Calculated properties

According to EAM (force field), face-centered cubic gold(110) surface (11.4 Å film) has a surface energy of 0.67 J/m^2. When Au (Fm-3m) is measured, the mean surface energy is 1.39 J/m² (at the melting point). At the DFT-r2SCAN level, Ir5CoAl6(010) surface in Cmmm, orthorhombic (19.1 Å film) (remark: doubtful) shows an E_vac − EF of 4.99 eV. At the PBE+D3(BJ) level, germanium-I(111) surface (9.8 Å film, hydrogen-capped) shows an IP of 4.50 eV. According to DFT-PBE, Sb substituting for Si (next to 5 Pd and 4 Pt) in Pt2Pd4Si3 in Amm2 (16.7% Sb) has an average DOS within approximately ±0.4 eV of the Fermi level of 0.210 states/eV per atom. At the DFT-PBE level, LiAg2(0001) surface in P-3m1, trigonal (13.7 Å film) shows an E_vac − EF of 3.98 eV. According to PET-MAD-S 1.6 (machine-learned potential), InAl2As3 in I-4m2 has a volume of 24.6 Å3/atom. According to DFT (LDA), a 2D sheet of orthorhombic germanium(II) sulfide in Pnma, orthorhombic (1 layer) has an IP of 5.16 eV. As measured, GeS (orthorhombic layered, Pnma) has an ionisation energy of 5.74 eV (XPS). According to DFT-PBEsol, a (0001)-oriented film of elemental ruthenium (Ru) (about 8 Å thick, with Ir for the outermost Ru) has an E_vac − EF of 5.57 eV. According to DFT-r2SCAN, a neutral Sb_i center in GaAl4Sb5 in Imm2, orthorhombic (30-atom cell) has a max. displacement of host atoms of 1.845 angstrom. According to DFT-PBE, CoNi2Al3(010) surface in Cmmm, orthorhombic (12.3 Å film) has an E_vac − EF of 4.84 eV. According to HSE06@PBE, the (110) surface of chalcopyrite AgGaS2 in I-42d (6.1 Å film) has a calculated smallest direct gap of 3.038 eV. When bulk AgGaS2 (I-42d) is measured, the band gap is 2.7 eV. According to PBEsol+U, brookite titanium(IV) oxide(010) surface (9.2 Å film) (remark: doubtful: it includes the strain energy of another functional's geometry) has a surface energy of 1.31 J/m^2. Experimentally, TiO2 (brookite, Pbca) has a mean surface energy of 1 J/m² (calorimetry). According to DFT-r2SCAN, In2GaP2Bi in P3m1 has an average DOS within approximately ±0.4 eV of the Fermi level of 0.038 states/eV per atom. According to DFT-PBEsol, HfSSe in C2/m, monoclinic (remark: doubtful: it includes the strain energy of another functional's geometry) has a formation energy of -1.46 eV per atom. According to rigid-ion Morse (force field), BaSrZr2O6 in I-42m, tetragonal has a volume of 14.5 Å3/atom. At the SevenNet-l3i5+D3(BJ) (machine-learned potential) level, sodium metabismuthate (NaBiO3) in R-3c, rhombohedral shows an elastic stiffness c44 of 32.46 GPa, a highest Gamma-point phonon wavenumber of the calculated cell of 670.8 1/cm, a Poisson's ratio (Hill) of 0.332, an isotropic aggregate VP of 4.756 km s⁻¹, a polycrystalline transverse sound velocity of 2.386 km s⁻¹ and a Debye temperature derived from elastic moduli of 334.0 K. According to DFT (LDA), a 2D sheet of cerium tritelluride (CeTe3) in Cmcm, orthorhombic (1 layer) (remark: doubtful: it includes the strain energy of another functional's geometry) has a formation energy of -0.92 eV per atom. According to DFT-r2SCAN, GeCSi6 in Cm has a theoretical density of 2.977 g/cm3, a mean nearest-neighbor separation of 2.149 angstrom, a unit cell dimension a of 12.22 angstrom, a lattice parameter b of 3.659 angstrom, a lattice constant c of 6.418 angstrom and a lattice parameter β (conventional cell) of 100.1 degrees. According to revPBE, the (001) surface of NaBiO2 in C2/c (4.8 Å film) has an EA of 2.19 eV. According to DFT-PBEsol, CoNiCu(11-20) surface in P3m1, trigonal (4.9 Å film) has a magnetization M of 0.82 Bohr magnetons per atom. According to HSE06@PBE, a 2D sheet of Mo2S3Se in Pm, monoclinic (1 layer) has an IP of 5.88 eV. According to DFT-PBEsol, Ti2VC3(001) surface in Immm, orthorhombic (9.0 Å film) has an average DOS within approximately ±0.2 eV of the Fermi level of 0.448 states/eV per atom. At the HSE06@PBE level, WO3 in Pm-3m (remark: doubtful: the step to a band edge, which was taken from another method's bands, may not hold here) shows a calculated electronic band gap of 2.20 eV. Experimentally, WO3 (P21/c) has a band gap of 2.8 eV (n-type). At the PW91 level, a (110)-oriented film of LaCu2In (about 7 Å thick, with Sc for the outermost In) shows an average DOS within approximately ±0.2 eV of the Fermi level of 1.065 states/eV per atom.